{"compound": "Heusler Co2TiAl", "method": "PBEsol", "net magnetic moment μ [μ_B/atom]": 0.2, "measured": "saturation moment per atom = 0.185 μB (L2_1 Heusler)"}
{"compound": "tetragonal KO2", "space_group": "I4/mmm", "method": "revPBE+D3", "net magnetic moment μ [μ_B/atom]": 0.3}
{"compound": "CsCl-type LuPd", "space_group": "Pm-3m, No. 221", "method": "HSEsol", "net magnetic moment μ [μ_B/atom]": 0.0}
{"compound": "NaYbS2 (sodium ytterbium sulfide)", "space_group": "R-3m, No. 166", "method": "AM05", "remark": "in its own antiferromagnetic order", "net magnetic moment μ [μ_B/atom]": 0.0, "measured": "saturation moment per atom = 0.4 μB (in a saturating field, in the basal plane, high-field magnetization)"}
{"compound": "α-lithium iridate", "space_group": "C2/m, No. 12", "method": "RPBE", "net magnetic moment μ [μ_B/atom]": 0.0}
{"compound": "pyrite-type RhSe2", "space_group": "Pa-3", "method": "SCAN", "net magnetic moment μ [μ_B/atom]": 0.0}
{"compound": "Gd5Si3 (gadolinium silicide)", "space_group": "P6_3/mcm, No. 193", "method": "HSE06+D3", "net magnetic moment μ [μ_B/atom]": 4.8}
{"compound": "uranium disilicide", "space_group": "I4_1/amd, No. 141", "method": "r²SCAN+rVV10", "net magnetic moment μ [μ_B/atom]": 0.8}
{"compound": "B2 HfRu", "space_group": "Pm-3m, No. 221", "method": "optB86b-vdW", "net magnetic moment μ [μ_B/atom]": 0.0}
{"compound": "monoclinic europium orthophosphate", "method": "LDA", "net magnetic moment μ [μ_B/atom]": 1.0}
{"compound": "YCo3B2 (yttrium cobalt boride)", "space_group": "P6/mmm, No. 191", "method": "vdW-DF-cx", "net magnetic moment μ [μ_B/atom]": 0.0}
{"compound": "L21 Ru2MnGa", "method": "r2SCAN", "remark": "in its own antiferromagnetic order", "net magnetic moment μ [μ_B/atom]": 0.0}
{"compound": "hexagonal Laves phase NbFe2", "method": "r²SCAN+rVV10", "net magnetic moment μ [μ_B/atom]": 1.5}
{"compound": "hexagonal tantalum disilicide", "method": "HSE06", "net magnetic moment μ [μ_B/atom]": 0.1}
{"compound": "columbite nickel(II) niobate", "method": "RPBE", "net magnetic moment μ [μ_B/atom]": 0.2}
{"compound": "cubic Laves phase GdAl2", "method": "optB86b-vdW", "net magnetic moment μ [μ_B/atom]": 2.5, "measured": "saturation moment per atom = 2.37 μB"}